Computed values

Rb2KRhF6 (Fm-3m) by DFT-r2SCAN -> enthalpy of formation -2.63 eV/atom
TiCoAs2 (P-3m1) by DFT-r2SCAN -> enthalpy of formation -0.62 eV/atom
Ba2Cr3CoAs4 (C2/m) by DFT-r2SCAN -> enthalpy of formation -0.61 eV/atom
K3Co2O3(PO4) (P1) by DFT-PBE -> density 2.85 g/cm^3, ΔE vs. competing phases 85 meV atom⁻¹, E_coh 4.58 eV/atom
C14 YOs2 by DFT-r2SCAN -> volume per atom 17.9 Å3/atom
LiTiNiAl (F-43m) by DFT-PBE -> volume per atom 13.1 Å3/atom
Rb3VCl5 (Cmcm) by r²SCAN+rVV10 -> density 3.00 g/cm^3, ΔE vs. competing phases 51 meV atom⁻¹, E_coh 3.65 eV/atom
zircon-type yttrium orthoarsenate (I4_1/amd) by DFT-PBE -> volume per atom 13.5 Å3/atom [expt.: volume = 12.40 Å³/atom (diffraction)]
uranous-uranic oxide (C2/m) by r²SCAN+U -> net magnetization 0.00 μB/atom
NbBeB (P6_3/mmc) by DFT-PBEsol -> calculated band gap 0.00 eV
CaFeH4 (Cmcm) by DFT-PBEsol (remark: the magnetic order is undecided) -> maximum local moment m_max 0.24 μ_B, magnetic polarization J 0.06 T, magnitude of the spin polarization at the Fermi level 57 %, energy gain of the FM state over the most stable alternative spin configuration 2 meV per magnetic atom
monoclinic copper difluoride by r²SCAN+rVV10 -> density 4.98 g/cm^3, ΔE vs. competing phases -210 meV atom⁻¹, E_coh 3.82 eV/atom [expt.: density = 4.85 g/cm³, cohesive energy = 3.55 eV per atom (heats of formation)]
Li2Dy2O(PO4)2 (I-42m) by DFT-r2SCAN -> density 5.21 g/cm^3
ReRu2Rh2Ir3 (Cmmm) by DFT-PBE -> modulus of elasticity in shear 205 GPa, Young's modulus of elasticity 508 GPa
LaPt3Ag2 (P6/mmm) by DFT-r2SCAN -> net magnetization 0.00 μB/atom
RbAgF3 (I4/mcm) by DFT-r2SCAN -> enthalpy of formation -2.07 eV/atom
cobalt(III) oxide hydroxide (R3m) by r²SCAN+U -> density 4.96 g/cm^3, ΔE vs. competing phases -20 meV atom⁻¹ [expt.: CoO(OH) (NaHF2 type, R-3m): density = 4.92 g/cm³ (X-ray density, X-ray powder diffraction)]
BeSiF6 (Fm-3m) by r²SCAN0 -> enthalpy of formation -3.42 eV/atom
HgCo3O6 (C2/m) by r²SCAN+U -> density 6.89 g/cm^3, ΔE vs. competing phases 71 meV atom⁻¹
Ta2W8Al5 (Cmmm), spin-unpolarized by DFT-PBE -> volume per atom 15.7 Å3/atom
K3Mn2AuO4 (P4/mmm) by DFT-r2SCAN -> density 4.81 g/cm^3, ΔE vs. competing phases 180 meV atom⁻¹, E_coh 3.87 eV/atom
Rb2UTcO6 (Fm-3m) by DFT-r2SCAN -> volume per atom 14.1 Å3/atom
TiFeH3 (Cmcm) by DFT-r2SCAN -> enthalpy of formation -0.23 eV/atom
Cs2AgAu (R-3m) by r²SCAN+rVV10 -> enthalpy of formation 0.01 eV/atom
SrMnI4 (I4_1/a) by r²SCAN+U+rVV10 -> density 4.62 g/cm^3, ΔE vs. competing phases 46 meV atom⁻¹
CsCuUTe3 (Cmcm) by r²SCAN+rVV10 -> enthalpy of formation -0.97 eV/atom
K2Ba3S6 (Pmm2) by DFT-HSE06 -> calculated band gap 2.61 eV
LaZnNTe (Pna21), gap: HSE06, wavelength: 589, thickness: 500 by r²SCAN with independent particles and HSE06's gap -> ion-clamped dielectric constant within the independent-particle approximation (IPA) 7.25
NaPBr6 (R3) by DFT-r2SCAN -> calculated band gap 1.00 eV
NaInTe2 (I-42d) by DFT-HSE06 -> calculated smallest valence-to-conduction band separation at the same k-point 2.11 eV, calculated E_g^SOC 1.91 eV
BaTi2SnO6 (P4mm) by DFT-r2SCAN -> density 5.34 g/cm^3, E_coh 6.10 eV/atom
diiron trioxide (I2_12_12_1) by r²SCAN+U -> energy lowering from the most stable collinear to a non-collinear spin structure 0.0 meV per magnetic atom, non-collinear energy gain ΔE at fixed cell and atomic positions 0.0 meV per magnetic atom, stabilisation energy of non-coplanar magnetic order with respect to the lowest-energy planar or collinear order 0.0 meV per magnetic atom, stabilisation energy of the lowest-energy order found (collinear or non-collinear) with respect to the candidate's own magnetic order 0.0 meV per magnetic atom, net magnetic moment per magnetic atom with unconstrained spin directions 1.25 μ_B, net magnetization after relaxing the spin orientations 0.53 T